MACE-MPA-0 (machine-learned potential) gives the point defect Cu$_{i}^{0}$ in Nb$_2$Li$_{16}$N$_8$O (R-3, #148) (27-atom cell, from the pure elements) an energy of formation of 2.65 eV.
DFT-LDA predicts that the point defect Ca$_{K}$ in MgKP (Cmme, #67) (under -4.5% of biaxial strain in the (110) plane (on the ordered crystal's own axes), 1 in 8) has a substitution energy of 0.58 eV.
r2SCAN+SOC gives a (1 1 0)-oriented surface of ordered Cd$_{0.5}$Zn$_{0.5}$Sb$_2$ (F222, #22) (6.9 Å film) (remark: doubtful: it includes the strain energy of another functional's geometry) a surface energy σ of 0.51 J/m2.
DFT (PBEsol) predicts that pyrochlore La2Ti2O7 (Fd-3m) (remark: doubtful: it includes the strain energy of another functional's geometry) has a formation energy of -3.35 eV per atom.
LAK predicts that a two-dimensional structure of SnGeSb$_4$Te$_8$ (C2/m, #12) (2 layers) has an E$_{vac}$ − E$_{CBM}$ of 4.07 eV.
CHGNet 0.3.0+D3(BJ) (machine-learned potential) predicts that a (1 0 0)-oriented surface of ordered Mg$_{0.5}$Zn$_{0.5}$O (Pmn2$_1$, #31) (8.3 Å film) has a surface energy σ of 1.33 J/m2.
r2SCAN+D4 gives a sheet of BiAsSeTe2 (R3m) (1 layer) a calculated minimum direct band gap of 1.167 eV.
SCAN predicts that the point defect Li$_{i}^{0}$ in InLiO$_2$ (P4/nmm, #129) (under +1.5% of biaxial strain in the (001) plane (on the ordered crystal's own axes), 32-atom cell) has a calculated widest DOS gap near the Fermi level E$_F$ of 1.610 eV and a calculated highest occupied to lowest unoccupied eigenvalue gap of 0.000 eV. In experiments on InLiO2 (I41/amd), the optical gap is 4.0 eV (from a Tauc plot, at an unstated temperature, by diffuse reflectance, on a powder).
DFT (PBEsol) gives the (110) surface of MnAu4 (I4/m) (4.5 Å film) a N(E) within ~0.2 eV of E$_F$ of 0.316 states/eV per atom, a spin polarization around the Fermi energy of -29.23 % and a largest on-site spin moment of 3.964 μ_B.
r2SCAN+rVV10 gives Ga$_2$InAl$_5$P$_6$As$_2$ (P1, #1) a hole effective mass m$_h$* harmonically averaged over directions of 0.341 mₑ.
PET-MAD-S 1.6 (machine-learned potential) predicts that a (0 1 0)-oriented surface of Nb$_2$SC (Imm2, #44) (7.9 Å film) has a surface energy σ of 2.39 J/m2.
PET-OMat-S (machine-learned potential) gives AuPtAg (C2/c, #15) a formation energy of 0.00 eV per atom.